Calculations on monoclinic CaB₂N₃H₁₃ (P2₁/c) with PBEsol+D3(BJ) (remark: doubtful: it includes the strain energy of another functional's geometry) yield a formation enthalpy of -0.50 eV/atom.
With DFT-HSE06, we obtain for trigonal Y₃PTe₂ (P3̄m1) (remark: doubtful: it includes the strain energy of another functional's geometry) a formation enthalpy of -1.70 eV/atom.
With PET-OMat-S (machine-learned potential), we obtain for rhombohedral Bi₃ZnMg₃K (R3m) a formation enthalpy of -0.21 eV/atom.
With DFT-PBEsol, we obtain for orthorhombic MgSrBa₂Si₂ (Pmc2₁) a formation enthalpy of -0.37 eV/atom.
Calculations on monoclinic Sn₃GaMg₄Sr₄ (Pm) with DFT-r2SCAN yield a formation enthalpy of -0.59 eV/atom.
Calculations on monoclinic VAgSrTe₃ (P2₁/m) with PET-OMat-S (machine-learned potential) yield a formation enthalpy of -0.68 eV/atom.
With DFT (LDA), we obtain for tetragonal CuFe₂Zr₃ (P4/mmm) (remark: doubtful: it includes the strain energy of another functional's geometry) a formation enthalpy of -0.16 eV/atom.
Calculations on orthorhombic Mo₃NbTi₂ (Amm2) with PET-OMat-S (machine-learned potential) yield a formation enthalpy of -0.10 eV/atom.
Calculations on monoclinic RuTi₃Zr₂N₆ (C2/m) with mBEEF (remark: doubtful: it includes the strain energy of another functional's geometry) yield a formation enthalpy of -1.40 eV/atom.
With DFT-r2SCAN, we obtain for tetragonal CuPt₃ (P4/mmm) a formation enthalpy of -0.08 eV/atom.
Calculations on hexagonal AlAgY (P6̄m2) with DFT (LDA) (remark: doubtful: it includes the strain energy of another functional's geometry) yield a formation enthalpy of -0.45 eV/atom.
With MACE-MPA-0 (machine-learned potential), we obtain for Mg4As7P (P1) a formation enthalpy of -0.29 eV/atom.
Calculations on monoclinic Al₅S₆ (C2/m) with DFT (LDA) (remark: doubtful: it includes the strain energy of another functional's geometry) yield a formation enthalpy of -0.96 eV/atom.
Calculations on tetragonal Pt₈Ge (I4/mmm) with r²SCAN+SOC (remark: doubtful: it includes the strain energy of another functional's geometry) yield a formation enthalpy of -0.06 eV/atom.
With DFT-HSE06, we obtain for rhombohedral CuAg₆ (R3̄m) (remark: doubtful: it includes the strain energy of another functional's geometry) a formation enthalpy of 0.04 eV/atom.
With optB88-vdW, we obtain for rhombohedral Tl₁₃Na₃K₈ (R3̄m) (remark: doubtful: it includes the strain energy of another functional's geometry) a formation enthalpy of -0.17 eV/atom.
Calculations on tetragonal Pb₂Mn (I4/mcm) with MACE-MPA-0 (machine-learned potential) (remark: not the ground state) yield a formation enthalpy of 0.21 eV/atom.
Calculations on tetragonal SnPt₂Y₂ (P4/mbm) with DFT-PBEsol yield a formation enthalpy of -1.14 eV/atom.
Calculations on trigonal Al₄Se₃SCl₄ (P3m1) with rev-vdW-DF2 yield a formation enthalpy of -1.29 eV/atom.
Calculations on cubic AgAuTiMg (F4̄3m) with MACE-MPA-0 (machine-learned potential) yield a formation enthalpy of -0.28 eV/atom.
Calculations on hexagonal Cr₃N (P6₃22) with r²SCAN+rVV10 yield a formation enthalpy of -0.13 eV/atom.
Calculations on orthorhombic ordered Zn₀.₅Cd₀.₅Se (Pmn2₁) with PET-MAD-S 1.6 (machine-learned potential) yield a formation enthalpy of -0.75 eV/atom.
Calculations on trigonal Zn₃ZrY₂ (P3̄m1) with DFT-r2SCAN yield a formation enthalpy of -0.32 eV/atom.
With PET-OMat-S (machine-learned potential), we obtain for orthorhombic AlPt₂ (Pnma) a formation enthalpy of -0.87 eV/atom. Measurements on AlPt2 (Pmma) find a formation enthalpy of -264 kJ/mol (quoted from the de Boer 1988 and Pretorius 1991 compilations).
Calculations on GaAl3P2Sb2 (Cm) with TM yield a formation enthalpy of -0.20 eV/atom.
With TM, we obtain for trigonal CoAgRb₂Cl₆ (P3̄m1) (remark: doubtful: it includes the strain energy of another functional's geometry) a formation enthalpy of -1.26 eV/atom.
Calculations on orthorhombic Y₄S₃O₄ (Amm2) with DFT-PBEsol yield a formation enthalpy of -3.00 eV/atom.
Calculations on tetragonal RhIrLaAs₂ (P4/nmm) with rev-vdW-DF2 (remark: doubtful: it includes the strain energy of another functional's geometry) yield a formation enthalpy of -0.80 eV/atom.
Calculations on MgLuScB6 (P-6m2) with DFT-PBEsol yield a formation enthalpy of -0.59 eV/atom.
With AM05, we obtain for monoclinic Li₄Cs₄SeS₃ (Cm) (remark: doubtful: it includes the strain energy of another functional's geometry) a formation enthalpy of -0.99 eV/atom.
With r²SCAN+rVV10, we obtain for cubic MnCrVTi (F4̄3m) (remark: doubtful: it includes the strain energy of another functional's geometry) a formation enthalpy of 0.03 eV/atom.
With DFT-r2SCAN, we obtain for tetragonal Au₂CoSc₃ (P4/mmm) a formation enthalpy of -0.70 eV/atom.